* monoclinic silica (P21/c, no. 14), +1.5% (100) biaxial strain: r2SCAN mean atomic volume 15.0 Å3/atom [experiment: unstrained SiO2 (P3221): volume = 12.56 Å³/atom (diffraction)]
* tetragonal ScTiAu4Al2 (P4/mmm, no. 123): LDA mean atomic volume 16.3 Å3/atom
* tetragonal Ba2VO4 (I4/mmm, no. 139): HSE03 mean atomic volume 15.1 Å3/atom
* monoclinic lithium azide (C2/m, no. 12): LDA mean atomic volume 9.8 Å3/atom
* tetragonal MgAg2SnSe4 (I-42m, no. 121), +1% (100) biaxial strain: r2SCAN mean atomic volume 27.5 Å3/atom
* monoclinic Sr2CaNi3Si6 (C2/m, no. 12): TM mean atomic volume 18.1 Å3/atom
* CaRu2GeP (Fmm2): LDA mean atomic volume 16.3 Å3/atom
* orthorhombic CaMg2Se3 (Immm, no. 71): MS-B86bl mean atomic volume 23.1 Å3/atom
* orthorhombic yttrium oxyorthogermanate (Cmc21, no. 36), -1% (001) biaxial strain: r2SCAN mean atomic volume 13.2 Å3/atom [experiment: unstrained Y2GeO5 (C2/c): volume = 14.09 Å³/atom (300 K, diffraction)]
* Ba2TiFeO6 (Fm-3m): HSE06 mean atomic volume 12.5 Å3/atom
* tetragonal NaCu2PSe4 (I-42m, no. 121): PET-OMAD-S (machine-learned potential) mean atomic volume 21.9 Å3/atom
* D019 MoIr3, -1.2% (11-20) biaxial strain: PET-MAD-S 1.6 (machine-learned potential) mean atomic volume 14.2 Å3/atom [experiment: unstrained MoIr3 (P63/mmc): volume = 14.29 Å³/atom (diffraction)]
* triclinic selenium monosulfide (P1, no. 1): PET-MAD-S 1.6+D3(BJ) (machine-learned potential) (remark: doubtful: it relaxed to a cell whose proportions differ from the given one's by over 8%) mean atomic volume 26.6 Å3/atom
* tetragonal Ga5N4As (I-4m2, no. 119): PBEsol mean atomic volume 13.2 Å3/atom
* trigonal TiMo3Si2C6 (P3m1, no. 156), uniaxial strain ε = +0.75% along [0001]: MACE-MPA-0 (machine-learned potential) mean atomic volume 12.0 Å3/atom
* InGa5P5As (P3m1): PBEsol mean atomic volume 21.4 Å3/atom